CsKPdSe₂ [Imm2] was studied in r²SCAN, where its theoretical smallest direct gap equals 1.585 eV. Within BLYP, Pb4CdSe5 [I4/mmm] is found to have a theoretical smallest direct gap of 0.979 eV. Within DD-r2SCANH, AlSeCl [Pmmn] (at 1.5 GPa) is found to have a theoretical smallest direct gap of 2.880 eV. Within sX-LDA, CaPbAl₂O₅ [Cm] is found to have a theoretical smallest direct gap of 3.086 eV and a median energy of the optical transitions of 7.934 eV. SbS2 [C2/m] (+3% biaxial strain in the (001) plane) was studied in GW (G₀W₀@r2SCAN), where its theoretical smallest direct gap equals 1.635 eV. Cs₄MgCdSn₂ [C2/m] was studied in HSE06, where its theoretical smallest direct gap equals 0.693 eV. Within rev-vdW-DF2, W3S4Se2 [P3m1] is found to have a theoretical smallest direct gap of 1.029 eV. rock-salt YN [Fm-3m] (+3.38% shear strain between [001] and [110]) was studied in mTASK, where its theoretical smallest direct gap equals 1.584 eV. Measurements on unstrained YN (Fm-3m) find a smallest direct gap of 1.45 eV (powder, optical absorption edge). InAl₃PSb₃ [R3m] was studied in LDA, where its theoretical smallest direct gap equals 0.380 eV. Within PBEsol, ZnPtF₆ [R3̄] (in the unit cell of NiPtF₆) is found to have a theoretical smallest direct gap of 2.232 eV. SrAg2GeS4 [Pmn21] (+1.5% biaxial strain in the (100) plane) was studied in HSE06, where its theoretical smallest direct gap equals 2.699 eV, its energy relative to the unstrained cell equals 0.677 meV/atom and its mean in-plane stress, positive in tension equals 0.363 GPa. Within DD-r2SCANH, Pb₂MgSi₂O₇ [P4̄2₁m] is found to have a theoretical smallest direct gap of 5.090 eV. Within mBJ, Ga₂TaSbO₈ [Cmmm] is found to have a theoretical smallest direct gap of 3.501 eV. Within PBEsol, Ba4YAsO8 [Cmmm] (remark: doubtful: two programs disagree under PBEsol) is found to have a theoretical smallest direct gap of 3.303 eV. Li₄SiGeS₆ [Cm] ((001)-plane biaxial strain: -1.5%) was studied in RS-DDH, where its theoretical smallest direct gap equals 2.867 eV. Within GW (G₀W₀@r2SCAN), Bi3SbSe2Te4 [Pm] (+2% biaxial strain in the (010) plane, other dimensions held) is found to have a theoretical smallest direct gap of 0.718 eV. ZnCdTe₂ [P4̄m2] (+3% uniaxial deformation along [110], cell otherwise fixed) was studied in HSE06, where its theoretical smallest direct gap equals 1.603 eV. Within r²SCAN, In₃Ga₅Sb₅As₃ [Pmm2] (remark: doubtful: the gap is so narrow that the bands may be crossed or inverted) is found to have a theoretical smallest direct gap of 0.065 eV. Within r²SCAN, Bi₃SbSeTe₅ [R3m] is found to have a theoretical smallest direct gap of 0.602 eV. C₂H₈ClN₅O [P1̄] was studied in HSE06+D3, where its theoretical smallest direct gap equals 5.978 eV. Within r²SCAN, B₇N₂P₂As₃ [Cm] is found to have a theoretical smallest direct gap of 1.361 eV. CF3I [Cmce] was studied in HISS, where its theoretical smallest direct gap equals 5.325 eV and its hole mass (harmonic mean over directions) equals 1.859 m_e. InSb₃S₂Te₄ [Pm] ((001)-plane biaxial strain: +1%) was studied in r2SCAN+D3(BJ), where its theoretical smallest direct gap equals 0.830 eV. Within r²SCAN, cubic KTaO₃ (+2% biaxial strain parallel to (110), zero out-of-plane strain) is found to have a theoretical smallest direct gap of 3.064 eV. Measurements on unstrained KTaO3 (Pm-3m) find a smallest direct gap of 4.35 eV (single crystal, spectroscopic ellipsometry). Within WC, Tl₂ZnF₄ [I4/mmm] (+2% biaxial strain parallel to (001), zero out-of-plane strain) is found to have a theoretical smallest direct gap of 3.702 eV. In3Bi3Te5Se [Cm] was studied in HISS, where its theoretical smallest direct gap equals 0.743 eV. MgCdZn₄O₆ [P3] ((0001)-plane biaxial strain: +3%) was studied in evGW@r2SCAN, where its theoretical smallest direct gap equals 3.235 eV. Within GLLB-SC, Hf2N2Se [P-3m1] is found to have a theoretical smallest direct gap of 2.818 eV. Pb₃HgSnS₅ [R3m] was studied in HSE06, where its theoretical smallest direct gap equals 0.745 eV. RbCaCl3 [P4/mbm] was studied in r²SCAN, where its theoretical smallest direct gap equals 6.087 eV. Within LDA, SO2 [Aea2] is found to have a theoretical smallest direct gap of 3.459 eV. La2O3 [Pnma] (+1% biaxial strain in the (100) plane, other dimensions held) was studied in HSE06, where its theoretical smallest direct gap equals 4.128 eV. Measurements on La2O3 (C-form, Ia-3) find an optical gap of 5.6 eV (film, onset of strong absorption, UV absorption edge).